Task: estimate the DFT-r2SCAN result for Bi substituting for S (site 2 of 2) in Zn2SSe (R3m) (1 in 8).
Answer: lattice constant a 3.935 Å, lattice constant c 38.93 Å, mean distance from the doped site to its 4 nearest neighbours 2.618 Å and change in volume per atom 3.090 %

Q: What does PBE+D3(BJ) give for CdCl₂ (P4̄m2, no. 115)?
A: The lattice constant a is 4.053 Å, the density is 3.536 g/cm³, the mean distance to the nearest neighbour is 2.497 Å and the mean spacing of the layers is 5.241 Å.
Experimentally, CdCl2 (C19, R-3m) has a density of 4.047 g/cm³.

Q: What does DFT-PBEsol give for CrSb₂ (Pnnm, no. 58)?
A: The lattice constant a is 6.022 Å, the lattice constant b is 6.765 Å, the lattice constant c is 3.149 Å, the density is 7.650 g/cm³, the mean distance to the nearest neighbour is 2.654 Å and the shortest distance between two atoms is 2.654 Å.
When CrSb2 (Pnnm) is measured, a = 6.027, b = 6.874, c = 3.272 Å (diffraction, on the paper's own axes) and the density is 7.24 g/cm³ (loellingite).

Q: What does DFT-PBEsol give for L12 AuCu₃?
A: The lattice constant a is 3.711 Å, the density is 12.59 g/cm³, the mean distance to the nearest neighbour is 2.624 Å and the shortest distance between two atoms is 2.624 Å.
Experiment gives it a = 3.75 Å (L1_2).

Task: estimate the DFT-PBEsol result for Cd₅HgSe₃Te₃ (Cm, no. 8).
Answer: lattice constant a 7.697 Å, lattice constant b 13.33 Å, lattice constant c 7.700 Å, density 6.163 g/cm³, mean distance to the nearest neighbour 2.675 Å and β of the conventional cell 109.5 °

Q: What does r²SCAN+D3(BJ) give for Mo₃NbS₈ (P6̄m2, no. 187)?
A: The lattice constant a is 3.210 Å and the lattice constant c is 24.54 Å.

Q: What does DFT-r2SCAN give for a Hf_Sc center in cubic Laves phase ScAl₂ (doped with 6.25% hafnium)?
A: The lattice constant a is 7.547 Å, the mean distance from the doped site to its 16 nearest neighbours is 3.145 Å and the change in volume per atom is -0.398 %.

Q: What does PBE+D3(BJ) give for an As_S center (site 3 of 3) in Hf₂ZrS₃Se₃ (P3m1, no. 156) (1/12 substitution)?
A: The lattice constant a is 3.669 Å, the lattice constant c is 17.59 Å, the mean distance from the doped site to its 3 nearest neighbours is 2.678 Å and the change in volume per atom is -0.807 %.

Q: What does DFT-PBEsol give for ZrTa₄C₅ (I4/m, no. 87)?
A: The lattice constant a is 7.078 Å and the lattice constant c is 4.482 Å.

Task: estimate the DFT-PBEsol result for Li substituting for Ag in AgMg2GaS4 (Pmn21) (1 in 4).
Answer: lattice constant a 7.994 Å, lattice constant b 6.741 Å, lattice constant c 6.426 Å, mean distance from the doped site to its 4 nearest neighbours 2.452 Å and change in volume per atom -0.574 %

Task: estimate the DFT-PBE result for TaNbN₂ (Pmc2₁, no. 26).
Answer: lattice constant a 3.203 Å, lattice constant b 5.726 Å, lattice constant c 5.679 Å, density 9.624 g/cm³, mean distance to the nearest neighbour 2.054 Å and shortest distance between two atoms 2.018 Å

Q: What does DFT-PBE give for CeAsS (P4/nmm, no. 129)?
A: The lattice constant a is 3.945 Å, the lattice constant c is 8.457 Å, the density is 6.234 g/cm³, the mean distance to the nearest neighbour is 2.842 Å and the shortest distance between two atoms is 2.790 Å.

Q: What does DFT-PBEsol give for HfTiO₄ (C2/m, no. 12)?
A: The lattice constant a is 10.78 Å, the lattice constant b is 3.907 Å and the lattice constant c is 7.688 Å.

Q: What does DFT-r2SCAN give for RuNiSi (P6̄2m, no. 189)?
A: The lattice constant a is 6.635 Å, the lattice constant c is 2.872 Å, the density is 8.546 g/cm³, the mean distance to the nearest neighbour is 2.426 Å and the shortest distance between two atoms is 2.371 Å.

Q: What does DFT-r2SCAN give for BiTaN₂S (P6̄m2, no. 187)?
A: The lattice constant a is 3.587 Å and the lattice constant c is 14.02 Å.

Q: What does DFT (LDA) give for a Ga_Zn center in Cd₃ZnS₄ (P3m1, no. 156) (-2.4% biaxial strain in the (0001) plane (indexed on the ordered cell), 1 in 4)?
A: The lattice constant a is 3.874 Å, the lattice constant c is 13.60 Å, the mean distance from the doped site to its 4 nearest neighbours is 2.365 Å and the change in volume per atom is 0.802 %.

Q: What does DFT-PBE give for an Y_Ba center in BaPt₂S₃ (P4₁2₁2, no. 92) (1/4 substitution)?
A: The lattice constant a is 6.930 Å, the lattice constant c is 12.22 Å, the mean distance from the doped site to its 8 nearest neighbours is 3.370 Å and the change in volume per atom is -0.108 %.

Task: estimate the DFT-PBEsol result for a N_O center (site 2 of 2) in ScGa₂AlO₆ (R3, no. 146) (doped with 16.7% nitrogen).
Answer: lattice constant a 5.087 Å, lattice constant c 13.50 Å, mean distance from the doped site to its 4 nearest neighbours 2.039 Å and change in volume per atom 2.399 %

Q: What does DFT-PBE give for L12 HfRh₃?
A: The lattice constant a is 3.940 Å.
When it is measured, a = 3.912 Å (experimental value quoted from earlier work).

Q: What does DFT (LDA) give for Hg substituting for Au in AuCuO (Cmme) (1 in 8) (remark: doubtful)?
A: The lattice constant a is 5.657 Å, the lattice constant b is 7.335 Å and the change in volume per atom is 1.512 %.

Q: What does rVV10 give for W₄Se₅Te₃ (Cm, no. 8)?
A: The lattice constant a is 27.95 Å, the lattice constant b is 3.440 Å and the lattice constant c is 5.953 Å.

Q: What does DFT-PBE give for In2AlN3 (P3m1)?
A: The lattice constant a is 3.411 Å and the lattice constant c is 16.90 Å.

Q: What does DFT-PBEsol give for Cu (Fm3̄m, no. 225)?
A: The lattice constant a is 3.564 Å, the density is 9.320 g/cm³, the mean distance to the nearest neighbour is 2.520 Å and the mean distance from Cu to its 12 nearest neighbours is 2.520 Å.
In experiments on Cu (Fm-3m), a = 3.61 Å (fcc, 298 K) and the density is 8960 kg/m³, or 8.96 g/cm³ (at STP).

Q: What does DFT-PBEsol give for an In_Si center in β-Si₃N₄ (P6₃/m, no. 176) (1/12 substitution)?
A: The lattice constant a is 7.744 Å, the lattice constant c is 2.958 Å, the mean distance from the doped site to its 4 nearest neighbours is 2.020 Å and the change in volume per atom is 4.802 %.